Calculated properties

DFT-r2SCAN gives a sheet of In3GaSe4 a formation energy of -0.65 eV/atom. HISS predicts that an atomically thin sheet of monoclinic Ge2ZrF8 (No. 12) (3-layer slab) has a computed minimum direct band gap of 6.488 eV. DFT-PBEsol predicts that a (110)-oriented cubic LiTiFePt surface (No. 216) (4.2 Å thick) (remark: doubtful) has a magnetic moment of 0.34 Bohr magnetons per atom. DFT (LDA) predicts that Co7NiSiGe3 (Pm) has a density of electronic states g(E) within roughly 0.4 eV on either side of the Fermi level of 1.078 states/eV per atom, a spin polarization ratio near the Fermi energy of -7.47 % and a highest spin magnetic moment among all atomic sites of 0.251 μB. DFT-HSE06 gives a neutral Au-on-Ni antisite in AuNiBi2 (P-3m1) (36-atom cell, from the pure elements) (remark: doubtful: it includes the strain energy of another functional's geometry) a formation enthalpy of 0.13 eV. DFT-HSE06 gives a (10-10)-oriented rhombohedral Pb2Sn2SeTe3 surface (No. 166) (5.1 Å thick) an E_vac − E_VBM of 4.71 eV. DFT-HSE06 gives a (001)-oriented slab of Ba2CuP2O8 (about 13 Å thick, with sulfur in place of the outermost oxygen) a highest spin magnetic moment among all atomic sites of 0.764 μB. HISS predicts that a (10-10)-oriented hexagonal Sc2Co3Ga surface (No. 194) (12.9 Å thick) has a magnetic moment of 0.65 Bohr magnetons per atom. DFT-r2SCAN predicts that Cd at the Ga position (2-fold site) in tetragonal CoGa5 (No. 140) (1 out of 20) has a substitutional energy of 1.06 eV. DFT-r2SCAN predicts that VMnRuZn (F-43m) (remark: doubtful) has a lattice constant a of 5.976 Å. DFT-PBEsol gives a (10-10)-oriented trigonal Fe2Co2PtNi surface (No. 164) (3.5 Å thick) a computed band gap E_g of 0.00 eV. SCAN gives trigonal BaZrNb2O8 (No. 164) a computed minimum direct band gap of 4.673 eV. DFT-r2SCAN gives the (110) surface of Hf3ZrC4 (P4/mmm) (9.2 Å film) a density of electronic states g(E) within roughly 0.2 eV on either side of the Fermi level of 0.136 states/eV per atom. DFT-r2SCAN gives the (10-10) surface of BaSrTe2 (R-3m) (8.3 Å film) a conduction band minimum below the vacuum level of 3.04 eV. SevenNet-0 (machine-learned potential) gives a neutral Zn-on-In antisite defect in cubic ZrRhZnIn (No. 216) (32-site supercell, all Δμ = 0 relative to the elemental phases) a formation enthalpy of -0.02 eV. DFT-r2SCAN predicts that monoclinic Ag2GaS3 (No. 9) has a shortest nearest-neighbor distance of 2.262 Å. PET-MAD-S 1.6 (machine-learned potential) gives a neutral missing Ca atom in tetragonal CaTi2Ir2 (No. 139) (25-site supercell, all Δμ = 0 relative to the elemental phases) a formation enthalpy of 3.68 eV. r2SCAN+D3(BJ) predicts that a sheet of CdI2 (P-3m1) (2 layers) has a computed minimum direct band gap of 2.990 eV. In the lab, CdI2 (P63mc) shows a smallest direct gap of 3.8 eV (at an unstated temperature, by optical reflectivity, on a single crystal). r2SCAN+D3(BJ) gives an atomically thin sheet of trigonal Mg2Ga2S2Se3 (No. 164) (1 monolayer) a cleavage energy of 0.27 J/m². r2SCAN+rVV10 predicts that hexagonal LaIr3Ni2 (No. 191) has a density of electronic states g(E) within roughly 0.4 eV on either side of the Fermi level of 0.852 states/eV per atom. PET-MAD-S 1.6 (machine-learned potential) gives monoclinic Sr6Hg4Sn3Ge (No. 5) a formation energy of -0.63 eV/atom. DFT-r2SCAN predicts that a neutral Al-on-Sc antisite defect (next to 8 Sc and 4 Sn) in tetragonal Sc6AlSn (No. 123) (32-atom simulation cell) has a mean radial displacement of the defect's first coordination shell (positive outward) of -0.062 Å and a maximum atomic displacement in the host lattice of 0.099 Å. DFT-HSE06 gives the (001) surface of Pt2Cu (Cmcm) (9.7 Å film) a WF of 5.41 eV. DFT-PBEsol gives Ni substituting for Ag (next to 4 Ag and 8 Au) in Au2Ag3 (I4/mmm) (1 in 15) a substitutional energy of 0.60 eV. DFT-PBEsol gives TaNb3W8 (Cm) a formation energy of -0.08 eV/atom. HSE06+D3(BJ) predicts that a sheet of Cr2Te2BrI (Pmm2) (1 layer) has a computed band gap E_g of 0.00 eV. r2SCAN+rVV10 gives hexagonal SnAt2 (No. 186) a volume of 42.8 Å^3/atom. DFT-PBEsol predicts that Se at the Sb position (site 4 of 4) in rhombohedral InGa5Sb6 (No. 146) (1 out of 24) has a computed energy gap between occupied and unoccupied states of 0.000 eV. DFT-HSE06 gives the (100) surface of AgIn (P21/m) (9.7 Å film) (remark: doubtful: it includes the strain energy of another functional's geometry) an E_surf of 0.50 J/m². MS0 gives Ge at the P position in orthorhombic NaScP2S6 (No. 43) (25% Ge-doped) (remark: doubtful: the moment doesn't fit the electron count, so bands are partly filled on this k-mesh) a total spin magnetic moment of the cell of 0.750 μB and a highest spin magnetic moment among all atomic sites of 0.073 μB. DFT-r2SCAN predicts that a neutral missing Fe atom in rhombohedral Fe3Ni (No. 166) (32-atom supercell, Ni-rich conditions) has a formation enthalpy of 1.93 eV. DFT-HSE06 gives rhombohedral SrReF6 (No. 148) a computed largest spacing between adjacent energy levels near the Fermi level of 4.087 eV, a computed energy gap between occupied and unoccupied states of 4.087 eV and a highest spin magnetic moment among all atomic sites of 2.690 μB.